Calculated properties

formula; symmetry; system; functional; remark; volume [A^3/atom]; experimental value
Al₂NiPt; I4̄m2, no. 119; -; vdW-DF; -; 14; -
Ti₄Zr₄SiGe₃; I4mm, no. 107; -; r2SCAN+D3(BJ); -; 18; -
Ir₅Ag₂; I4/mmm, no. 139; -; DFT-PBEsol; -; 15; -
ZrP₂O₆F₂; P3̄m1, no. 164; under biaxial strain of +2% in the (0001) plane; HSE06+D3(BJ); -; 14; -
Ti2W; P-3m1; -; PET-OMAD-S (machine-learned potential); -; 16; -
GeSe2; C222; -; rev-vdW-DF2; -; 26; -
rock-salt InSe; Fm-3m; +0.75% biaxial strain in the (001) plane; vdW-DF3-opt2; doubtful: the k-mesh, or the interpolation on it, may be too coarse; 25; -
SnInSb; P3m1, no. 156; -; DFT-HSE06; -; 29; -
PtPdTe₂; Pmmm, no. 47; -; MS-PBEl; -; 27; -
Al₂Ga₃AsSb₄; R3m, no. 160; -0.8% [0001] uniaxial strain; DFT-PBEsol; -; 28; -
Th3P4-type Zr₃N₄; -; -; r2SCAN+D3(BJ); -; 11; volume 10.94 Å³/atom (diffraction)
PtSe₂Br₆; P1̄, no. 2; -; HSE06+D3(BJ); -; 30; -
ZnHg3Te4; R3m; -; BEEF-vdW; -; 36; -
PdNi2Cd3; P4/mmm; -; r2SCAN+rVV10; -; 15; -
SnCuMgLi; F4̄3m, no. 216; -; OFR2; -; 16; -
MnP-type NiGe; -; -2% [001] uniaxial strain; DFT-PBEsol; -; 13; unstrained NiGe (Pnma): volume 13.40 Å³/atom (diffraction)
Mo₉TiTa₂; Immm, no. 71; -; HSE12s; -; 16; -
AlHg₂AgSe₃S; Cm, no. 8; -; DFT-r2SCAN; -; 26; -
In₅AlP₆; P3̄1m, no. 162; -; DFT-PBEsol; -; 20; -
wurtzite-derived Mg₂PN₃; -; under biaxial strain of -1% in the (100) plane; PET-OMat-S (machine-learned potential); -; 11; unstrained Mg2PN3 (Cmc21): volume 10.87 Å³/atom (diffraction)
Ti3MoC2N2; Cmmm; -; r2SCAN+SOC; -; 10; -
Ta3TiMo2; P4/mmm; -; HISS+SOC; -; 17; -
B3 AlSb; -; under biaxial strain of +0.8% in the (110) plane; DFT-r2SCAN; -; 30; unstrained AlSb (F-43m): volume 28.86 Å³/atom (diffraction)
Zn2SiGeSe6; R3; -; r2SCAN+D3(BJ); -; 22; -